First-principles data

| Formula | Symmetry | Functional | Remark | Top optical phonon [cm-1] | observed |
|---|---|---|---|---|---|
| scandium thiophosphate | P4/nbm | r2SCAN+D4 | without LO-TO splitting | 578 | - |
| tantala | I-4 | r2SCAN | without LO-TO splitting | 1021 | - |
| ScKS2 | R-3m | r2SCAN+rVV10 | without LO-TO splitting | 340 | - |
| K2LaNb5O15 | P4/mbm | r2SCAN | without LO-TO splitting | 926 | - |
| LuAlF6 | P21/c | r2SCAN | without LO-TO splitting | 656 | - |
| Ta2O3BrCl3 | Cm | r2SCAN+D4 | without LO-TO splitting | 833 | - |
| 3R-tungsten disulfide | R3m | r2SCAN+rVV10 | without LO-TO splitting | 438 | WS2 (P63/mmc): highest zone-centre phonon = 438 cm⁻¹ (at 300 K, by infrared reflectance, on a pressed pellet) |
| LuCsF4 | P4/nmm | r2SCAN | without LO-TO splitting | 569 | - |
| Na2Li4Br3Cl3 | P1 | r2SCAN | without LO-TO splitting | 379 | - |
| ordered SrBr0.5Cl1.5 | Pn-3m | r2SCAN+rVV10 | without LO-TO splitting | 194 | - |
| TaTiLaO6 | P321 | r2SCAN | without LO-TO splitting | 806 | - |
| Nb2MgBi4O12 | Fmm2 | r2SCAN | without LO-TO splitting | 800 | - |
| SnCsIBr2 | Pmc21 | r2SCAN+rVV10 | without LO-TO splitting | 157 | - |
| ZrVO7P | C2/m | r2SCAN | without LO-TO splitting | 1190 | - |
| InKTe2 | I4/mcm | r2SCAN+rVV10 | without LO-TO splitting | 190 | - |
| Pb3Po2Se | P-3m1 | r2SCAN+rVV10 | without LO-TO splitting | 122 | - |